{"compound": "rhombohedral SrCaSTe", "space_group": "No. 160", "system": "(11-20)-oriented surface, t_film = 6.6 Å", "method": "DFT-PBE", "ionization potential [eV]": 4.04}
{"compound": "Ge2STe", "space_group": "Cm", "system": "(010) surface, 8.1 Å film", "method": "DFT-PBE", "ionization potential [eV]": 4.95}
{"compound": "orthorhombic Cu2TeS2Se2", "space_group": "No. 42", "system": "2D form, 1-layer", "method": "PBE+D3(BJ)", "remark": "doubtful", "ionization potential [eV]": 5.23}
{"compound": "rhombohedral Sc2CSe", "space_group": "No. 160", "system": "(11-20)-oriented surface, t_film = 7.6 Å", "method": "PBE0", "ionization potential [eV]": 4.60}
{"compound": "half-Heusler TiPtGe", "system": "(110)-oriented surface, t_film = 4.2 Å", "method": "DFT-PBE", "ionization potential [eV]": 4.28}
{"compound": "InGaS3", "space_group": "Cm", "system": "(010) surface, 7.7 Å film", "method": "DFT-PBEsol", "ionization potential [eV]": 6.32}
{"compound": "rhombohedral SnBiSbTe4", "space_group": "No. 160", "system": "2D form, 2-layer stack", "method": "DFT (LDA)", "ionization potential [eV]": 4.94}
{"compound": "monoclinic Al3GaP4", "space_group": "No. 8", "system": "(010)-oriented surface, t_film = 5.8 Å", "method": "DFT-PBE", "ionization potential [eV]": 5.75}
{"compound": "monoclinic In4TeSeS2", "space_group": "No. 8", "system": "2D form, 2-layer stack", "method": "HSE06@PBE", "remark": "doubtful", "ionization potential [eV]": 5.81}
{"compound": "cubic aluminum arsenide", "space_group": "No. 205", "system": "(001)-oriented surface, t_film = 7.0 Å", "observed": "AlAs (F-43m): ionisation energy 6 eV", "method": "DFT (r2SCAN)", "ionization potential [eV]": 5.86}
{"compound": "monoclinic Mg5S3Se2", "space_group": "No. 8", "system": "(010)-oriented surface, t_film = 4.1 Å", "method": "DFT-PBEsol", "ionization potential [eV]": 6.61}
{"compound": "rhombohedral BiSbSe3", "space_group": "No. 160", "system": "2D form, 2-layer stack", "method": "DFT (LDA)", "remark": "doubtful", "ionization potential [eV]": 5.61}
{"compound": "alpha-Sn", "space_group": "Fd-3m", "system": "(111) surface, 11.3 Å film, hydrogen-capped", "method": "r²SCAN+rVV10", "ionization potential [eV]": 4.70}
{"compound": "hexagonal NaAuTe", "space_group": "No. 194", "system": "(11-20)-oriented surface, t_film = 7.1 Å", "method": "HSEsol", "ionization potential [eV]": 5.68}
{"compound": "tetragonal In2GaAs3", "space_group": "No. 119", "system": "(100)-oriented surface, t_film = 8.4 Å", "method": "DFT-PBEsol", "ionization potential [eV]": 4.88}
{"compound": "Ga2AlAs2Sb", "space_group": "I-4m2", "system": "(100) surface, 6.3 Å film", "method": "DFT-PBE", "ionization potential [eV]": 4.79}
{"compound": "tetragonal ZnCd3Se4", "space_group": "No. 121", "system": "2D form, 2-layer stack", "method": "PBE+D3(BJ)", "ionization potential [eV]": 5.88}
{"compound": "orthorhombic TlTaS3", "space_group": "No. 62", "system": "(010)-oriented surface, t_film = 3.5 Å", "method": "DFT-PBEsol", "ionization potential [eV]": 6.37}
{"compound": "tetragonal Mg3ZnO4", "space_group": "No. 139", "system": "(100)-oriented surface, t_film = 10.7 Å", "method": "revPBE", "ionization potential [eV]": 4.59}
{"compound": "MgZnO2", "system": "(001)-oriented slab, t_film ≈ 9 Å, surface ∥ parent {100}_cubic", "method": "PBEsol+D3(BJ)", "ionization potential [eV]": 4.67}
{"compound": "indium phosphide", "system": "(110)-oriented slab, thickness ≈ 10 Å, N substituted for the outermost P", "method": "HSE06@PBE", "ionization potential [eV]": 5.23}
{"compound": "wurtzite GaP", "space_group": "P63mc", "system": "(10-10) surface, 13.3 Å film", "observed": "GaP (F-43m): ionisation energy 6 eV (approximate)", "method": "r²SCAN+D3(BJ)", "ionization potential [eV]": 5.47}
{"compound": "ZnGeN2", "space_group": "P3m1", "system": "(11-20) surface, 9.6 Å film", "method": "revPBE", "ionization potential [eV]": 4.98}
{"compound": "monoclinic HZO", "space_group": "No. 4", "system": "(001)-oriented surface, t_film = 5.2 Å", "method": "DFT-PBE", "ionization potential [eV]": 4.39}
{"compound": "trigonal Ga2AlAsSb2", "space_group": "No. 156", "system": "(11-20)-oriented surface, t_film = 8.5 Å", "method": "SCAN", "ionization potential [eV]": 4.94}
{"compound": "tetragonal sodium carbide", "space_group": "No. 142", "system": "(110)-oriented surface, t_film = 9.5 Å", "method": "AM05", "ionization potential [eV]": 4.58}
{"compound": "3R-MoS2", "space_group": "R3m", "system": "sheet, 1 layer", "observed": "MoS2 (2H monolayer, P63/mmc): ionisation energy 6.02 eV (monolayer, UPS)", "method": "r²SCAN+D3(BJ)", "ionization potential [eV]": 6.11}
{"compound": "trigonal MgZnSe2", "space_group": "No. 156", "system": "(11-20)-oriented surface, t_film = 6.2 Å", "method": "PBE+D3(BJ)", "ionization potential [eV]": 6.01}
{"compound": "K2PtH4", "space_group": "I4/mmm", "system": "(100) surface, 5.7 Å film", "method": "HSE06@PBE", "ionization potential [eV]": 5.72}
{"compound": "trigonal Zr2VN3", "space_group": "No. 164", "system": "(10-10)-oriented surface, t_film = 5.4 Å", "method": "DFT-PBEsol", "remark": "doubtful", "ionization potential [eV]": 3.29}
{"compound": "3C-silicon carbide", "space_group": "No. 216", "system": "(110)-oriented surface, 4.6 Å layer with hydrogen surface passivation", "method": "DFT (LDA)", "ionization potential [eV]": 5.40}
{"compound": "cadmium selenide", "system": "(10-10)-oriented slab, around 11 Å in thickness", "method": "HSE03", "ionization potential [eV]": 6.02}